We ran SCAN on CdNbSb2 in P3m1 and found that its average DOS within approximately ±0.2 eV of the Fermi level is 0.867 states/eV per atom and its average electron speed at the Fermi level is 2.549 10⁵ m/s.

When lithium niobite in P6_3/mmc (+1% isotropic strain within the (0001) plane) is calculated with PBE, the mean atomic volume is 9.9 Å³/atom. Measurements on unstrained LiNbO2 (P63/mmc) find a volume of 9.66 Å³/atom (diffraction).

When Hf3SnO8 in P-4m2 is calculated with revPBE, the calculated energy gap is 2.79 eV.

When LaNbO4 in I41/a (-1.5% biaxial strain in the (001) plane) is calculated with PBEsol, the calculated minimum direct energy gap is 4.327 eV. In experiments on unstrained LaNbO4 (monoclinic fergusonite, C2/c), the band gap is 4.35 eV (powder, UV-vis diffuse reflectance).

We ran PBEsol on ordered Ga1.5Al0.5BN3 in Cm (pressure: 4 GPa) and found that its lattice parameter a is 11.02 Å, its lattice parameter b is 2.958 Å, its lattice constant c is 6.981 Å, its ρ_calc is 5.170 g/cc, its average nearest-neighbor distance ⟨d_NN⟩ is 1.695 Å and its shortest N–neighbor distance in the first coordination shell is 1.539 Å.

We ran PET-MAD-S 1.6 (machine-learned potential) on AuSbS2 in C2/m and found that its mean atomic volume is 21.5 Å³/atom.

We ran vdW-DF-C09 on MgZn2O3 in I-4m2 (+2.4% biaxial strain in (001), no Poisson relaxation) and found that its minimum optical phonon frequency ω_min at the Γ point (imaginary modes negative) is 122.9 cm-1.

We ran r2SCAN on Ni2ZrO4 in C2/c and found that its highest spin magnetic moment among all atomic sites is 1.670 Bohr magnetons.

We ran r2SCAN on RuIrGeSi in P4mm (+1% isotropic strain within the (001) plane) and found that its mean atomic volume is 13.6 Å³/atom.

When lanthanum scandate in P3m1 (pressure: 16 GPa) is calculated with PBEsol, the effective mass of electrons is 1.06 m₀.

When ordered GaP0.5As0.25Sb0.25 in Amm2 is calculated with GFN1-xTB (tight binding), the compression modulus is 63 GPa.

When Cd2SeTe in R3m is calculated with PBE (remark: doubtful: it includes the strain energy of another functional's geometry), the E_form is -0.52 eV/atom.

When CTa2 in P-3m1 (at the lattice parameters of CV2) is calculated with LDA, the average DOS within approximately ±0.2 eV of the Fermi level is 0.384 states/eV per atom and the average electron speed at the Fermi level is 5.168 10⁵ m/s.

When orthorhombic tridymite (SiO2) in C2221 is calculated with PBE, the Hill shear modulus is 27.22 GPa and the Hill Young's modulus E_H is 58.60 GPa. Experimentally, SiO2 (amorphous, fused silica) has a Young's modulus of 72 GPa (fibre). Experimentally, SiO2 (amorphous, glass) has a shear modulus of 31 GPa.

We ran vdW-DF on MgVAsO6 in Cm and found that its E_form is -2.04 eV/atom.

We ran PBEsol on Ba2SrTi3O9 in P4/mmm (uniaxial [100] strain of -1.5%) and found that its calculated energy gap is 1.76 eV.

We ran r2SCAN on Cs4Ge3S3 in Fmm2 (pressure: 1 GPa) and found that its lattice parameter a is 8.855 Å, its lattice parameter b is 10.23 Å, its lattice constant c is 15.44 Å, its ρ_calc is 4.017 g/cc, its average nearest-neighbor distance ⟨d_NN⟩ is 2.799 Å and its shortest S–neighbor distance in the first coordination shell is 2.208 Å.

When orthorhombic lanthanum vanadite (-0.5% isotropic strain within the (001) plane) is calculated with PBE, the lattice parameter a is 5.566 Å, the lattice parameter b is 7.844 Å, the lattice constant c is 5.574 Å, the ρ_calc is 6.492 g/cc, the average nearest-neighbor distance ⟨d_NN⟩ is 2.090 Å and the shortest O–neighbor distance in the first coordination shell is 2.009 Å. In experiments on LaVO3 (orthorhombic perovskite, Pnma), a = 5.553, b = 7.845, c = 5.553 Å (300 K, diffraction, on the paper's own axes).

When a two-dimensional crystal of TiReS2Se2 is calculated with r2SCAN, the calculated energy gap is 0.00 eV.

When tantalum pentoxide in C2/m (-1.5% biaxial strain in (001), no Poisson relaxation) is calculated with optB88-vdW (remark: doubtful), the m_h* (harmonic average over directions) is 1.299 m₀.

When Fe5B2Ge in I4/mcm is calculated with PBE, the mean atomic volume is 10.2 Å³/atom.

When ordered Cu2Sn0.5Si0.5O4 in P2/m is calculated with PBE, the Cu-site bond distance averaged over the first neighbor shell is 2.049 Å.

When thallium in P6_3/mmc (+1% isotropic strain within the (0001) plane) is calculated with r2SCAN (remark: doubtful: the k-mesh, or the interpolation on it, may be too coarse), the minimum optical phonon frequency ω_min at the Γ point (imaginary modes negative) is 31.49 cm-1.

When PdN6H12O4 in C2/m is calculated with revTPSS, the calculated minimum direct energy gap is 0.196 eV.

When ordered PbZr0.5Ti0.5O3 in Amm2 (+2.25% biaxial strain in (001), no Poisson relaxation) is calculated with PBE, the m_h* (harmonic average over directions) is 0.620 m₀.

When ordered Mg0.75Zn0.25S in C2/m is calculated with LDA, the calculated energy gap is 1.50 eV.

We ran LDA on brucite-type H2CdO2 (uniaxially strained by -1.5% along [0001], zero transverse strain) and found that its average high-frequency dielectric constant is 3.742, its long-wavelength index of refraction (isotropic average) is 1.934, its signed birefringence (n_ε − n_ω) is -0.230 and its minimum optical phonon frequency ω_min at the Γ point (imaginary modes negative) is 260.6 cm-1. As measured, unstrained H2CdO2 (P-3m1) has a refractive index of 1.802 (at 589 nm, middle principal value).

When NbCo2Pt in P4/mmm is calculated with PBEsol, the E_form is -0.40 eV/atom.

We ran PBE on InGeSbTe4 in I-4m2 and found that its E_form is -0.06 eV/atom.

We ran PBE on SrBaF4 in P4/mmm (remark: doubtful) and found that its m_h* (harmonic average over directions) is 3.255 m₀.

We ran rigid-ion Morse (force field) on Li2NiZrO4 in C2/m (-0.8% uniaxial strain along [010]) and found that its energy difference ΔE with respect to the unstrained lattice is 0.527 meV/atom and its uniaxial normal stress (compression negative) is -2.086 GPa.

When ordered In0.5Ga0.5P0.25Sb0.75 in R3m (at the lattice parameters of In2Ga2AsSb3) is calculated with PBEsol, the average DOS within approximately ±0.2 eV of the Fermi level is 0.094 states/eV per atom.